Computed values

Compound & Symmetry & System & Theory & Remark & Result & expt. \\
\hline
Sc3Cu4Ge4 & Immm & Li substituting for Cu, 25% Li & r²SCAN & - & average DOS within approximately ±0.4 eV of the Fermi level 0.239 states/eV per atom & - \\
(010)-oriented CuGaSrZn$_2$ surface & No. 44 & thickness t = 8.5 Å & GGA-PBEsol & - & surface energy σ 1.0 J/m2 & - \\
Fe$_3$Ga$_3$HfRh$_3$Ti$_2$ & No. 44 & - & HSE & doubtful & theoretical band gap E$_g$ 0.9 eV & - \\
(001)-oriented Mo$_4$TaTi$_2$W$_2$ surface & No. 12 & thickness t = 13.4 Å & r²SCAN+SOC & - & work function 4.6 eV & - \\
S$_2$Zr & - & two-dimensional crystal & r²SCAN & - & cell length a 3.693 Å; thickness excluding van der Waals radii 2.871 Å & - \\
(010)-oriented Ga surface & No. 63 & thickness t = 8.0 Å & TM & doubtful: it includes the strain energy of another functional's geometry & surface energy σ 0.9 J/m2 & Ga (Cmce): mean surface energy 0.77 J/m² (293 K) \\
LuTeH & P-6m2 & (11-20) surface, 5.8 Å film & r²SCAN+D3(BJ)-ATM+SOC & - & EA 3.4 eV & - \\
AlGaPdRu & No. 216 & Ni$_{\mathrm{Al}}$, 12.5% Ni doping & r²SCAN & - & cell length a 6.014 Å; average distance from the impurity site to the 8 nearest atoms 2.622 Å; per-atom volume change ΔV/V$_0$ -0.656 % & - \\
Rh$_3$W & No. 194 & Pb$_{\mathrm{W}}$, 1 in every 6 substituted & r²SCAN+SOC & - & average DOS within approximately ±0.4 eV of the Fermi level 0.703 states/eV per atom & - \\
chalcopyrite AgGaSe$_2$ & No. 122 & - & MN12-SX & - & theoretical largest energy gap near the Fermi level 1.403 eV; theoretical gap between the highest occupied and lowest unoccupied levels 1.403 eV & band gap 1.7 eV (optical absorption edge) \\
Al$_4$As$_4$CdS & No. 160 & Zn$_{\mathrm{Al}}$ (site 3 of 4), 1 in every 16 substituted & HSE & doubtful: it includes the strain energy of another functional's geometry & substitution energy 1.7 eV & - \\
Mo$_2$S$_8$TaV & No. 25 & Cr$_{\mathrm{Mo}}$ (site 2 of 2), 1 in every 4 substituted & HSE06+D3(BJ) & doubtful: the cells may be in different spin or electronic states, so their differences needn't come from the stated change & average DOS within approximately ±0.4 eV of the Fermi level 0.146 states/eV per atom & - \\